Calculated properties

When Fe2CoPdB4 (space group Pm) is calculated with PET-OMat-S (machine-learned potential), the cell volume per atom is 8.6 Å3/atom.

We ran PET-MAD-S 1.6 (machine-learned potential) on ZrNb$_4$C$_2$N$_3$ (space group No. 160) and found that its cell volume per atom is 11.4 Å3/atom.

When InAlO$_3$ (space group No. 160) is calculated with r²SCAN+rVV10, the cell volume per atom is 10.8 Å3/atom.

When LiYAgP$_2$ (space group No. 47) (-2% axial strain in the [010] direction) is calculated with PET-MAD-S 1.6 (machine-learned potential) (remark: doubtful: it relaxed to a cell whose proportions differ from the given one's by over 8%), the cell volume per atom is 17.5 Å3/atom.

When h-BN-type magnesium oxide (external pressure of 16 GPa) is calculated with r2SCAN, the cell volume per atom is 10.0 Å3/atom. As measured, MgO (Fm-3m) at ambient pressure has a volume of 9.34 Å³/atom (296 K, diffraction).

When In2GaPAs2 (space group P3m1) is calculated with PET-OMAD-S (machine-learned potential), the cell volume per atom is 25.5 Å3/atom.

When Si$_2$COS (space group No. 9) (-2.4% axial strain in the [010] direction) is calculated with SevenNet-l3i5+D3(BJ) (machine-learned potential), the cell volume per atom is 15.4 Å3/atom.

When CuCoAl$_2$ (space group No. 225) is calculated with SevenNet-0 (machine-learned potential), the cell volume per atom is 12.2 Å3/atom.

We ran PBEsol on InGa$_2$As$_2$Sb (space group No. 156) and found that its cell volume per atom is 26.5 Å3/atom.

We ran PBEsol on ordered GaAs$_{0.5}$Sb$_{0.5}$ (space group No. 115) and found that its cell volume per atom is 20.7 Å3/atom.

We ran revPBE on ordered Sn$_{0.25}$Si$_{0.75}$ (space group No. 115) (+0.75% axial strain in the [110] direction) and found that its cell volume per atom is 24.3 Å3/atom.

When ordered HfS$_{1.25}$Se$_{0.75}$ (space group No. 8) is calculated with PBEsol, the cell volume per atom is 23.0 Å3/atom.

We ran MACE-MPA-0 (machine-learned potential) on CrNbCSi (space group R3m) (at 4.5 GPa) and found that its cell volume per atom is 12.1 Å3/atom.

When CoRuNi (space group No. 156) is calculated with MACE-MPA-0 (machine-learned potential), the cell volume per atom is 12.2 Å3/atom.

When ordered Si$_{0.625}$Ge$_{0.375}$ (space group No. 215) (-1.5% axial strain in the [110] direction) is calculated with r2SCAN, the cell volume per atom is 20.9 Å3/atom.

When ordered Sn$_{0.75}$Ge$_{0.25}$ (space group No. 115) (biaxially strained by -0.8% in the (001) plane) is calculated with GFN1-xTB (tight binding), the cell volume per atom is 30.9 Å3/atom.

We ran r2SCAN on AgIn (space group No. 12) (biaxially strained by -2.4% in the (001) plane) and found that its cell volume per atom is 20.3 Å3/atom.

We ran PBE+D3(BJ) on BiSb (bismuth antimonide) (space group No. 160) and found that its cell volume per atom is 32.9 Å3/atom.

When ordered Sn$_{0.125}$Si$_{0.375}$Ge$_{0.5}$ (space group No. 25) (biaxially strained by -1.5% in the (001) plane) is calculated with PBEsol, the cell volume per atom is 22.4 Å3/atom.

When chalcopyrite copper aluminum disulfide is calculated with PET-OMAD-S (machine-learned potential), the cell volume per atom is 18.0 Å3/atom. As measured, it has a volume of 18.57 Å³/atom (diffraction).

We ran MACE-MPA-0 (machine-learned potential) on ordered PdNiSi$_{0.5}$Ge$_{1.5}$ (space group No. 6) (biaxially strained by -1% in the (001) plane) and found that its cell volume per atom is 14.5 Å3/atom.

When AlBN$_2$ (space group No. 8) (biaxially strained by +0.5% in the (001) plane) is calculated with PW91, the cell volume per atom is 9.0 Å3/atom.

When α-cristobalite SiO2 (space group P41212) is calculated with PET-OMAD-S (machine-learned potential), the cell volume per atom is 14.9 Å3/atom. As measured, it has a volume of 14.27 Å³/atom (296 K, diffraction).

We ran PBE on GaSnO$_2$ (space group No. 166) (external pressure of 7.5 GPa) and found that its cell volume per atom is 12.6 Å3/atom.